DFT results

[mBEEF] PuSb (Fm-3m), +1.5% biaxial strain in the (001) plane: volume per atom = 30.8 A^3/atom; vs measured: unstrained PuSb (Fm-3m): volume = 30.15 Å³/atom (diffraction)
[MACE-MPA-0 (machine-learned potential)] In2Al5P5As2 (R3m): K0 = 83 GPa
[vdW-DF-C09] Mg8SSe7 (P3m1), -1.5% biaxial strain in the (0001) plane: hole effective mass mh* harmonically averaged over directions = 0.751 m_e
[DFT-LDA] CaAl2As2 (R-3m): volume per atom = 22.4 A^3/atom
[GGA-PBEsol] cubic SrZrO3 (Pm-3m): volume per atom = 14.1 A^3/atom; vs measured: SrZrO3 (Pnma): volume = 13.79 Å³/atom (diffraction)
[MACE-MPA-0 (machine-learned potential)] MgAlInHfO6 (R3): K0 = 168 GPa
[r2SCAN meta-GGA] V2GaGe (P63/mmc): calculated band gap = 0.00 eV
[PET-OMat-S (machine-learned potential)] Cr8Os (I4/mmm): K0 = 218 GPa
[rev-vdW-DF2] ZrTiPt2Pd4 (P4/mmm): ΔEf = -0.83 eV per atom
[SCAN] Ta8Re (I4/mmm): electronic density of states near the Fermi level (within about 0.2 eV) = 1.055 states/eV per atom
[PET-OMAD-S (machine-learned potential)] CuAg3C4N4S4 (P1): Voigt–Reuss–Hill shear modulus = 6.54 GPa, VRH Young's modulus = 17.35 GPa, Poisson's ratio (Voigt–Reuss–Hill average) = 0.327, longitudinal sound velocity vl (polycrystalline) = 2.594 km/s, polycrystalline shear wave velocity = 1.315 km/s, elastic Debye temperature θD = 170.7 K
[PET-OMat-S (machine-learned potential)] Pt4HgCu5 (P4/mmm) (remark: without LO-TO splitting): top zone-centre optical mode = 218 cm-1
[HLE16] PdSeBr (C2/m): hole effective mass mh* harmonically averaged over directions = 1.800 m_e
[DFT-LDA] GaS (P63/mmc), started as wurtzite: average Fermi velocity = 6.371 10⁵ m/s
[r2SCAN meta-GGA] Cu3Cd2AsO6 (C2/m): ΔEf = -1.02 eV per atom
[GGA-PBEsol] ZrNbC (P-3m1), at 5 GPa: electronic density of states near the Fermi level (within about 0.4 eV) = 0.721 states/eV per atom
[HSE06+BSE] Ba2GdSbO6 (Fm-3m) (remark: doubtful): Eb (lowest direct exciton) = 0.713 eV, BSE refractive index at 589 nm = 2.042
[GGA-PBEsol] SrMg3PbN4 (Cm): electron effective mass = 0.11 m_e
[r2SCAN+D3(BJ)] Si2H2Cl4 (P21/c), at 1 GPa: calculated band gap = 4.94 eV
[vdW-DF3-opt2] NaAu3ZrTe4 (Ima2): calculated band gap = 0.19 eV
[HSE06 hybrid DFT] D019 MoIr3, -1.5% uniaxial strain along [1-100]: calculated band gap = 0.00 eV
[GGA-PBEsol] Ta4Cr2C3 (P3m1): softest optical mode frequency at q = 0 (negative if unstable) = 58.50 cm-1
[r2SCAN+D3(BJ)] Bi3SbSeTe5 (R3m), +3% biaxial strain in the (0001) plane, other dimensions held: E_strain = 16.40 meV per atom, mean in-plane normal stress in the tension-positive convention = 2.477 GPa
[LAK] LaMnO3 (Pm-3m): electronic density of states near the Fermi level (within about 0.2 eV) = 0.102 states/eV per atom, spin polarization near the Fermi level = 100 %, largest local spin magnetic moment μ_spin = 3.762 μB; vs measured: LaMnO3 (Pnma): ordered moment = 3.7 μB (for Mn)
[r2SCAN+rVV10] Al3SbSeS2 (Cm), on the lattice of Al3AsSeS2: mean NN distance = 2.341 Å, mean Sb-site bond distance (CN = 4) = 2.772 Å
[GGA-PBEsol] PbSnSe3 (Amm2) (remark: doubtful: the cells may differ in a second way, such as a distortion that only some of them made, so their differences needn't come from the stated change): electronic density of states near the Fermi level (within about 0.2 eV) = 0.271 states/eV per atom
[HSE06 hybrid DFT] AlSiO3 (P-31m), +0.5% biaxial strain in the (0001) plane: strain perpendicular to the (0001) plane = -0.302 %
[WC] Sr2Ca2SiGe (Imma), -1.5% biaxial strain in the (001) plane (remark: doubtful: the gap is so narrow that the bands may be inverted): electron effective mass = 0.37 m_e
[GGA-PBEsol] CdZn3Se3Te (Imm2): volume per atom = 25.2 A^3/atom
[MS-PBEl] Ga2F3 (C2/m), at 4 GPa: electron effective mass = 0.61 m_e
[r2SCAN+rVV10] C10H18 (P21/c), at 0.5 GPa: calculated band gap = 6.50 eV
[rev-vdW-DF2] MgSn3Zn2O6 (Cmm2): ΔEf = -1.49 eV per atom